Computed values

MgMnV(BO₃)₂ (space group Pnn2) | r2SCAN meta-GGA | highest magnetic moment on any atom 4.16 Bohr magnetons | magnetisation μ_0M 0.22 T | magnetic energy difference ΔE = E_other − E_FM (lowest-energy other order) -62.2 meV per magnetic atom
KAgSe (space group Cmcm) | r²SCAN+rVV10 | E_form -0.77 eV/atom
Nb₅Co₄CuAl₂Ge₃ (space group I4̄m2) | r2SCAN meta-GGA | E_form -0.38 eV/atom
La₃BiO₇(010) slab (space group Cmcm) | r2SCAN meta-GGA (remark: may be polar) | γ_surf 1.17 J/m^2
GdAlO3 perovskite (space group Pnma), (012) surface | r2SCAN meta-GGA | γ_surf 1.73 J/m^2
Sr₁₁O₈ (space group R3̄m), spin-orbit: if heavy | phonons alone in r²SCAN, at 300 K | phonon-limited electrical resistivity at 300 K (r2SCAN, including any spin-orbit correction) 74.60 μΩ·cm | conduction-electron mean free path at 300 K calculated with r2SCAN plus any correction for spin-orbit interaction 8.9 nm
SnVF₈ (space group Pmna) | r²SCAN+U+rVV10 | bulk elastic modulus 31 GPa
GeSiC₂ (space group P4̄m2), start: r²SCAN | G0W0 from r²SCAN | minimum direct G0W0 band gap (r2SCAN starting point) 2.87 eV | r2SCAN-based G0W0 direct–fundamental gap difference 0.32 eV
Au₃Ge₂Si₃P₆(110) slab (space group I4̄3m) | r2SCAN meta-GGA | ionization potential 5.15 eV
Nb₂VGe₂ (space group P4/mbm) | r2SCAN meta-GGA | shear modulus 105 GPa | Young's modulus E 262 GPa
AlSb | HSE06+D3 | mean atomic volume 28.2 Å^3/atom [observed: volume = 28.86 Å³/atom (diffraction)]
MgNb6O16 (space group Cm) | r2SCAN meta-GGA | shear modulus 85 GPa | Young's modulus E 219 GPa
AgRh₂Ir₃Sb₄Te₂Se₆ (space group P1̄) | r²SCAN+rVV10 | mean atomic volume 20.8 Å^3/atom
AuBiSb (space group P2₁3) | r²SCAN+rVV10 | E_form -0.03 eV/atom
MgCdSb₂ (space group P2₁/c) | r²SCANh | net magnetic moment μ 0.00 μB per atom
CuGaGeSiAs4 (space group I-4) | HSE06 hybrid DFT | calculated direct band gap 1.11 eV